DFT results

Compound; Symmetry; Case; experimental value; Functional; Result
Cs2MnCl5; P4/mmm, tetragonal; -; -; r2SCANh; "energy gap at the r²SCANh level 2.00 eV; ΔEg (smallest vertical gap minus band gap, r²SCANh) 0.02 eV"
RbAu4InS4; F222, orthorhombic; -; -; r2SCAN+rVV10; atomic volume 25 Å³ per atom
Gd2Mg3Au5; I4/m, tetragonal; -; -; DFT (PBE); B0 78 GPa
rock-salt HfN; Fm-3m; -; formation enthalpy = -374 kJ/mol (298 K); r2SCAN meta-GGA; enthalpy of formation -1.9 eV per atom
Ti4CoC3; P6_3/mmc, hexagonal; double counting: fixed, kelvin: 600; -; PBEsol+DMFT at 600 K with a fixed double counting; DMFT magnetic-ion character of the band-edge states (lesser of the two edge values, 0 if there is no gap or a broad band defines it) 0.0 %
double perovskite Cs2NaSbCl6; Fm-3m; -; -; DFT (PBE); "theoretical density 3.14 g/cm^3; formation energy with respect to competing phases 1 meV atom⁻¹; cohesive energy 2.98 eV per atom"
Zr2N2S; P-3m1, trigonal; -; volume = 14.43 Å³/atom (diffraction); the RPA on the volume (on PBEsol's orbitals); RPA atomic volume 14.46 Å³ per atom
CsRbCa2H6; Fm-3m, cubic; -; -; DFT (PBE); atomic volume 19 Å³ per atom
Be3MnTe4; I-42m, tetragonal; -; -; HSE06 hybrid DFT; magnetization M 0.0 μB/atom
CaAgSi2; Cmcm, orthorhombic; -; -; r2SCAN meta-GGA; "theoretical density 4.32 g/cm^3; formation energy with respect to competing phases 42 meV atom⁻¹; cohesive energy 3.92 eV per atom; density of states at the Fermi level 0.22 per eV per atom"
Rb3Cu3Co2S6; C2, monoclinic; -; -; r2SCAN meta-GGA; "site magnetic moment (max.) 2.35 Bohr magnetons; magnetic polarization J 0.00 T; magnitude of the spin polarisation P at the Fermi energy 0.0 %; E(lowest non-FM order) − E(FM) -38 meV per magnetic atom"
CrAu2; C2/m, monoclinic; -; -; r2SCAN meta-GGA; magnetization M 0.0 μB/atom
Rb2ZnSiTe4; I-42m, tetragonal; -; -; r2SCAN meta-GGA; magnetization M 0.0 μB/atom
AlBAs2; I-42d, tetragonal; -; -; HSEsol; magnetization M 0.0 μB/atom
aluminum thiophosphate; P-42c, tetragonal; -; -; HSE06 hybrid DFT; calculated band gap 3.7 eV
Rb3SbO4; I-42m; -; -; r2SCAN meta-GGA; enthalpy of formation -1.7 eV per atom
U4B3C5; Pmm2, orthorhombic; -; -; r2SCAN meta-GGA; enthalpy of formation -0.4 eV per atom
LuHfSbO6; P2; -; -; r2SCANh; magnetization M 0.0 μB/atom
B2C13N2; Pc; -; -; r2SCAN+rVV10; atomic volume 9 Å³ per atom
Zr2GaB2; P-6m2; -; -; DFT (PBE); "theoretical density 6.33 g/cm^3; formation energy with respect to competing phases 71 meV atom⁻¹; cohesive energy 6.30 eV per atom; density of states at the Fermi level 0.32 per eV per atom"
La2CuNiO6; C2/m, monoclinic; -; -; r2SCAN+U; enthalpy of formation -2.4 eV per atom
Mn5Co3As2; P4_2/mmc, tetragonal; -; -; r2SCAN meta-GGA; "theoretical density 7.35 g/cm^3; cohesive energy 3.87 eV per atom; density of states at the Fermi level 0.24 per eV per atom"
L12 YIn3; -; -; -; DFT (PBE); enthalpy of formation -0.4 eV per atom
Li3MnN2; Ibam, orthorhombic; -; -; r2SCAN meta-GGA; calculated band gap 0.0 eV